With DFT-PBEsol, we obtain for Al3Sn [I4/mmm] a volume of 19.0 Å³ per atom. With rev-vdW-DF2, we obtain for CuGaO2 [Cmc21] a volume of 11.7 Å³ per atom. In experiments on CuGaO2 (R-3m), the volume is 11.32 Å³/atom (diffraction). With DFT (LDA), we obtain for Tl4Ga4S3Se5 [P3m1] ((0001) biaxial strain, ε = -2%) a volume of 24.5 Å³ per atom. With DFT-PBE, we obtain for ZnGePAs [R3m] a volume of 22.3 Å³ per atom. With MACE-MPA-0 (machine-learned potential), we obtain for Ba2ZrTiO6 [P4/mmm] (ε_[110] = +2%, uniaxial) a volume of 14.5 Å³ per atom. Calculations on BaPb [Cmcm] (-0.8% biaxial strain in the (001) plane) with MACE-MPA-0 (machine-learned potential) yield a volume of 42.1 Å³ per atom. Calculations on IrNi3Ge2Si2 [Pm] ((001) biaxial strain, ε = +2%) with revPBE yield a volume of 14.1 Å³ per atom. With DFT-PBE, we obtain for L10 PtZn ((001) biaxial strain, ε = -2%) a volume of 14.4 Å³ per atom. In experiments on unstrained PtZn (P4/mmm), the volume is 14.40 Å³/atom (diffraction). Calculations on CoNi3Ge2Si2 [Pm] ((001) biaxial strain, ε = -1.5%) with PET-OMat-S (machine-learned potential) yield a volume of 12.6 Å³ per atom. With DFT-PBE, we obtain for cubic SrTiO3 [Pm-3m] a volume of 12.2 Å³ per atom. Measurements on SrTiO3 (Pm-3m) find a volume of 11.91 Å³/atom (diffraction). Calculations on Pt2Ni2GeSi3 [Pm] (ε_[100] = -1.5%, uniaxial) with DFT-PBE yield a volume of 14.1 Å³ per atom. With PET-MAD-S 1.6 (machine-learned potential), we obtain for Y2PCl3 [P4/mmm] (+1% uniaxial strain along [110]) a volume of 27.3 Å³ per atom. Calculations on Cd5S2SeTe2 [R3m] ((0001) biaxial strain, ε = -1%) with MACE-MPA-0 (machine-learned potential) yield a volume of 30.8 Å³ per atom. With DFT-PBEsol, we obtain for NaIn3 [Pm-3m] a volume of 24.4 Å³ per atom. With DFT-PBEsol, we obtain for CaLa2Zr [P-3m1] a volume of 32.0 Å³ per atom. Calculations on C40 CrSi2 (P = 3 GPa) with DFT-PBE yield a volume of 11.7 Å³ per atom. When CrSi2 (P6422) at ambient pressure is measured, the volume is 12.02 Å³/atom (diffraction). Calculations on HfTaNb2N4 [P2/m] (P = 10 GPa) with DFT-PBEsol yield a volume of 10.4 Å³ per atom. With rev-vdW-DF2, we obtain for ZnSnS2 [P4mm] a volume of 23.0 Å³ per atom. With DFT-PBE, we obtain for LiFePb4 [I4/mcm] a volume of 24.6 Å³ per atom. With PET-OMat-S (machine-learned potential), we obtain for PbSi2 [C2/m] ((001) biaxial strain, ε = +1.6%) a volume of 26.9 Å³ per atom. With GFN1-xTB (tight binding), we obtain for W4S5Se3 [Pm] ((001) biaxial strain, ε = +0.5%) a volume of 17.8 Å³ per atom. With MACE-MPA-0 (machine-learned potential), we obtain for PbSn [R-3m] ((10-10) biaxial strain, ε = +3%) a volume of 30.5 Å³ per atom. Calculations on Cs3RbLi2In2Cl12 [R3m] with PET-MAD-S 1.6 (machine-learned potential) yield a volume of 27.9 Å³ per atom. Calculations on IrNiSi2 [Pmn21] with DFT-PBEsol yield a volume of 13.1 Å³ per atom. Calculations on Ni2Ge [P63/mmc] with DFT-PBE yield a volume of 11.9 Å³ per atom. With MACE-MPA-0 (machine-learned potential), we obtain for KInS2 [R-3m] ((0001) biaxial strain, ε = +1.5%) a volume of 25.1 Å³ per atom. As measured, unstrained KInS2 (C2/c) has a volume of 27.91 Å³/atom (diffraction). Calculations on rock-salt InN [Fm-3m] with CHGNet 0.3.0 (machine-learned potential) yield a volume of 13.2 Å³ per atom. Experiment gives InN (P63mc) a volume of 15.39 Å³/atom (diffraction). With DFT-PBEsol, we obtain for Sc2PdIn [F-43m] a volume of 18.8 Å³ per atom. Calculations on fluorite CdF2 with PBE+D3(BJ) yield a volume of 13.5 Å³ per atom. In experiments on it, the volume is 13.03 Å³/atom (diffraction). Calculations on AgB [P63/mmc] with optB88-vdW yield a volume of 13.1 Å³ per atom. With DFT-PBEsol, we obtain for IrCuAl [F-43m] a volume of 14.9 Å³ per atom. With MACE-MPA-0 (machine-learned potential), we obtain for Sr3HfTi2O9 [Cmmm] ((001) biaxial strain, ε = -1%) a volume of 12.7 Å³ per atom.